First-principles data

Q: What does PBEsol give for hexagonal Y₂NbCu₆ in P6/mmm, hexagonal?
A: The lowest ω_opt(Γ) (< 0 if imaginary) is 96.47 cm⁻¹.

Task: estimate the SevenNet-0 (machine-learned potential) result for tetragonal Cs₂K₃AuO₂Te in P4̄m2, tetragonal.
Answer: E_form -1.06 eV per atom

When MgMoO4 (C2/m) is measured, the band gap is 4.97 eV (single crystal, optical absorption edge).
Task: estimate the HISS result for monoclinic magnesium molybdate in C2/c, monoclinic.
Answer: theoretical bandgap energy 4.87 eV

Task: estimate the MS0 result for tetragonal CrNi₆Pb in P4/mmm, tetragonal (remark: doubtful).
Answer: E_form 0.11 eV per atom

Q: What does r2SCAN+rVV10 give for rhombohedral Si₇C₆Ge in R3m, rhombohedral (under 3 GPa) (remark: doubtful: the average over energy may be far from the value at the Fermi level itself, and can even change the other way)?
A: The near-Fermi-level density of states (DOS, window half-width ≈ 0.4 eV) is 0.108 states/eV per atom.

Q: What does PET-OMat-S (machine-learned potential) give for L12 PtCo₃?
A: The lowest ω_opt(Γ) (< 0 if imaginary) is 109.9 cm⁻¹.

Q: What does SevenNet-l3i5 (machine-learned potential) give for tetragonal Ca₃HfTiO₇ in I4mm, tetragonal (under 12 GPa)?
A: The mean atomic volume is 12.4 A^3/atom.

Task: estimate the MS1 result for trigonal Nb₃Co₂PdSi₃ in P3m1, trigonal (remark: doubtful: it includes the strain energy of another functional's geometry).
Answer: E_form -0.23 eV per atom

Q: What does PET-MAD-S 1.6 (machine-learned potential) give for orthorhombic Cs₂PdF₃Br in Amm2, orthorhombic?
A: The E_form is -2.18 eV per atom.

Task: estimate the r2SCAN result for Ga4SnSb2Se in I-42m.
Answer: unit cell dimension a 6.061 Å, cell length c 12.15 Å, D_calc 5.359 g/cm^3 and avg. NN distance rNN 2.609 Å

Q: What does PBEsol give for MgCd2Zn2O5 in P1 (remark: doubtful: it relaxed to a cell whose proportions differ from the given one's by over 8%)?
A: The electron effective mass m* is 0.12 m₀.

Q: What does LDA give for CoMnVS4 in Cm (spins parallel)?
A: The net spin moment is 0.14 Bohr magnetons per atom.

Task: estimate the PET-OMAD-S (machine-learned potential) result for monoclinic Cd₄HgSTe₄ in Cm, monoclinic.
Answer: E_form -0.36 eV per atom

Q: What does PBEsol give for orthorhombic CsKMgPb in Ama2, orthorhombic?
A: The near-Fermi-level density of states (DOS, window half-width ≈ 0.2 eV) is 0.404 states/eV per atom, the Voigt–Reuss–Hill shear modulus is 5.44 GPa, the Hill Young's modulus EH is 14.14 GPa, the ΔE relative to P21/m is 6.97 meV per atom, the VRH Poisson's ratio is 0.299 and the vL (polycrystal) is 2.213 km s⁻¹.

Q: What does PBEsol give for LiAg2Cl3 in Cmmm (remark: doubtful: it relaxed to a cell whose proportions differ from the given one's by over 8%)?
A: The bulk modulus B is 50 GPa.

Q: What does MACE-MPA-0 (machine-learned potential) give for tetragonal Sc₂TiPd in P4/mmm, tetragonal?
A: The E_form is -0.37 eV per atom.

Task: estimate the PBEsol result for TiTaNbCo in F-43m.
Answer: bulk modulus B 189 GPa

Q: What does r2SCAN give for tetragonal TaRhNiZn in I4̄m2, tetragonal (with the lattice vectors of TaRhPtZn)?
A: The net spin moment is 0.00 Bohr magnetons per atom.

Q: What does LDA give for rhombohedral In₄Cd₃ in R3̄m, rhombohedral (under 3 GPa) (remark: doubtful)?
A: The near-Fermi-level density of states (DOS, window half-width ≈ 0.2 eV) is 0.384 states/eV per atom.

Task: estimate the GFN1-xTB (tight binding) result for rhombohedral GeBi₆Te₁₀ in R3̄m, rhombohedral (-3.6% equibiaxial strain in (0001)).
Answer: mean atomic volume 28.6 A^3/atom

Task: estimate the MN15-L result for tetragonal Mn₃Co₄Pt in P4̄m2, tetragonal (sheared by +4.5% between the [100] and [001] axes) (remark: doubtful).
Answer: near-Fermi-level density of states (DOS, window half-width ≈ 0.2 eV) 0.685 states/eV per atom, DOS spin polarization near EF -48.40 % and largest atomic spin magnetic moment 4.074 Bohr magnetons

Q: What does r2SCAN give for In2NBi in P3m1?
A: The near-Fermi-level density of states (DOS, window half-width ≈ 0.2 eV) is 0.337 states/eV per atom.

Q: What does r2SCAN+rVV10 give for monoclinic Cd₆S₄SeTe in Cm, monoclinic?
A: The theoretical direct gap Eg,dir is 0.712 eV.

Q: What does PBEsol give for orthorhombic La₂FeRhGe₄ in Amm2, orthorhombic (+0.75% equibiaxial strain in (010))?
A: The mean atomic volume is 19.6 A^3/atom.

Task: estimate the HSE06 result for trigonal In₂Al₄As₅Sb in P3m1, trigonal.
Answer: unit cell dimension a 4.171 Å, cell length c 20.46 Å, D_calc 4.493 g/cm^3, avg. NN distance rNN 2.505 Å, minimum distance from Al to its nearest neighbors 2.447 Å and longest center-to-vertex distance in the Al coordination polyhedron 2.604 Å

Q: What does HSE06+BSE give for tetragonal NaGaTe₂ in P4̄m2, tetragonal?
A: The median photon energy of the optical transitions is 4.171 eV.

Q: What does PET-OMAD-S (machine-learned potential) give for trigonal Zr₃TiC₂Sn₂ in P3m1, trigonal (uniaxial [112̄0] strain of +2.4%)?
A: The ΔE vs. the undeformed cell is 5.282 meV per atom and the uniaxial stress (tension positive) is 4.193 GPa.

Task: estimate the rSCAN result for monoclinic Cu₂HgGeSeTe₃ in Cm, monoclinic.
Answer: near-Fermi-level density of states (DOS, window half-width ≈ 0.2 eV) 0.053 states/eV per atom

Q: What does WC give for tetragonal CrAlF₆ in P4/mmm, tetragonal (uud state)?
A: The theoretical bandgap energy is 1.33 eV.

Task: estimate the r2SCAN+rVV10 result for hexagonal WTiS₂Se₂ in P6̄m2, hexagonal (+2.4% equibiaxial strain in (0001)).
Answer: theoretical bandgap energy 0.00 eV

Q: What does r2SCAN give for tetragonal CsCdCl₂Br in P4/mmm, tetragonal?
A: The bulk modulus B is 34 GPa.

Task: estimate the PBEsol result for orthorhombic CaMgSn₂O₆ in Pmn2₁, orthorhombic.
Answer: mean atomic volume 11.7 A^3/atom